First-principles data

| Compound | Symmetry | Case | Method | Remark | Result | experiment |
|---|---|---|---|---|---|---|
| Co2 Ni3 Si10 | Immm, no. 71 | - | PET-OMat-S (machine-learned potential) | - | min. optical phonon freq. at Γ (imag. as negative) 88.84 1/cm | - |
| HfTiCr2N4 | P2/m | - | GGA-PBEsol | - | electronic density of states near the Fermi level (within about 0.2 eV) 0.250 states/eV per atom; spin polarisation in the vicinity of the Fermi level -68.29 %; largest single-site spin moment (m_max) 2.240 Bohr magnetons | - |
| FeB-type HfSi | Pnma | - | GGA-PBE | - | electronic density of states near the Fermi level (within about 0.4 eV) 0.270 states/eV per atom | - |
| Co1 Cu3 | Pmmm, no. 47 | - | GGA-PBEsol | - | average volume per atom 11.1 Å^3/atom | - |
| ordered Mg0.5Cd0.5Te | P-4m2, no. 115 | +2.4% [001] uniaxial strain, lateral dimensions fixed | PBE0@PBE | - | calculated electronic band gap 2.83 eV | - |
| body-centered cubic Na | - | - | GGA-PBEsol | - | ρ 1.051 g cm⁻³; average distance from each atom to its closest neighbor 3.614 Å; cell parameter a 4.173 Å; ⟨dNN⟩ (Na site, 8-fold coordination) 3.614 Å | density = 0.98 g/cm³ (288 to 293 K), a = 4.3 Å (298 K) |
| ordered Ga0.5Sc0.5N | P-4m2, no. 115 | - | PET-OMAD-S (machine-learned potential) | - | E_f -1.10 eV atom⁻¹ | - |
| Ge1 Hg1 O3 | R32, no. 155 | (0001) biaxial strain, ε = -1% | GGA-PBEsol | - | strain energy Es 2.910 meV/atom; mean in-plane stress (negative in compression) -3.819 GPa | - |
| F2 Na5 P1 | P4/mmm, no. 123 | at 12 gigapascals | rSCAN | doubtful | electronic density of states near the Fermi level (within about 0.2 eV) 0.085 states/eV per atom | - |
| Se6 Sn1 V1 Zr1 | P3m1, no. 156 | - | DFT-LDA | - | electronic density of states near the Fermi level (within about 0.2 eV) 0.385 states/eV per atom; spin polarisation in the vicinity of the Fermi level 61.52 %; largest single-site spin moment (m_max) 1.223 Bohr magnetons | - |
| ZrW2Mo | P2/m | at 20 GPa | GGA-PBE | - | average volume per atom 15.8 Å^3/atom | - |
| η2-AlCu | - | P-1 starting geometry | EAM (force field) | - | total energy with respect to the C2/m structure 0.00 meV/atom | - |
| α-WO3 | P4/nmm, no. 129 | (100) biaxial strain, ε = -0.5% | GGA-PBEsol | doubtful | conduction-band effective mass 0.24 m₀ | unstrained WO3 (P21/c): electron mass = 0.9 m_e (298 K, approximate value) |
| In3AlN4 | Pc | - | r²SCAN | - | d_min(In–first shell) 2.118 Å; first-shell In bond distance (max.) 2.228 Å | - |
| rock salt PbTe | - | (001) biaxial strain, ε = +2% | WC | - | average volume per atom 34.6 Å^3/atom | unstrained PbTe (Fm-3m): volume = 33.36 Å³/atom (120 K, diffraction) |
| Fe3Pd2 | I4/mmm | - | LDA (VWN) | - | net magnetic moment μ 1.80 μB/atom | - |
| Cd1 Mg1 O4 Zn2 | P3m1, no. 156 | -3% [1-100] uniaxial strain, lateral dimensions fixed | GGA-PBEsol | - | conduction-band effective mass 0.14 m₀ | - |
| Ge2 Mg1 Sc1 | Amm2, no. 38 | (001) biaxial strain, ε = -0.8% | DFT-LDA | - | electronic density of states near the Fermi level (within about 0.2 eV) 0.438 states/eV per atom; average Fermi velocity 4.391 10⁵ m/s | - |
| O2 Sn1 | P6_222, no. 180 | - | r²SCAN | - | conduction-band effective mass 0.36 m₀ | O2 Sn1 (P42/mnm): electron mass = 0.3 m_e (density-of-states) |
| O1 Rb1 | Immm, no. 71 | - | DFT-LDA | - | average volume per atom 20.5 Å^3/atom | - |
| hexagonal CdTe | - | - | PET-MAD-S 1.6 (machine-learned potential) | - | average volume per atom 35.2 Å^3/atom | CdTe (F-43m): volume = 34.01 Å³/atom (diffraction) |
| hexagonal close-packed Ta | - | - | MS2 | - | electronic density of states near the Fermi level (within about 0.2 eV) 1.229 states/eV per atom; average Fermi velocity 5.032 10⁵ m/s | - |
| Fe2NiSi | F-43m | at 20 GPa | GGA-PBE | - | average volume per atom 10.4 Å^3/atom | - |
| Co1 Sb2 Ti5 | I4/mcm, no. 140 | - | GGA-PBE | - | largest single-site spin moment (m_max) 0.000 Bohr magnetons | - |
| Au1 O2 | P4_2/mnm, no. 136 | - | DFT-LDA | - | calculated electronic band gap 0.00 eV | - |
| Gd5 In11 Ni6 | Cmmm, no. 65 | - | PBE+U | - | cell parameter a 14.56 Å; unit-cell parameter b 14.65 Å; c 4.352 Å | - |
| Hg1 Pb1 S1 Se1 | Pmm2, no. 25 | at 1.5 gigapascals | GGA-PBEsol | - | first-shell Pb bond distance (max.) 2.919 Å; volumetric change -5.560 % | - |
| Ge1 Mg1 O2 | C2/m, no. 12 | - | HSE06@PBE | - | calculated Eg^dir 3.925 eV | - |
| F6 K3 Mo1 | Fm-3m, no. 225 | - | GGA-PBEsol | - | average volume per atom 18.1 Å^3/atom | - |
| La1 Y2 | P-6m2, no. 187 | -1.2% axial strain in the [11-20] direction | GGA-PBE | - | electronic density of states near the Fermi level (within about 0.2 eV) 1.893 states/eV per atom; strain energy Es 0.789 meV/atom; uniaxial tensile stress (negative in compression) -0.596 GPa | - |
| ordered Cd0.5Zn0.5Te | P3m1, no. 156 | (0001) biaxial strain, ε = -0.75% | bond-order (force field) | - | min. optical phonon freq. at Γ (imag. as negative) 61.91 1/cm | - |
| ordered Na0.25Rb0.75H | Pmmm, no. 47 | -1% axial strain in the [010] direction | CHGNet 0.3.0 (machine-learned potential) | - | strain energy Es 0.259 meV/atom; uniaxial tensile stress (negative in compression) -0.362 GPa | - |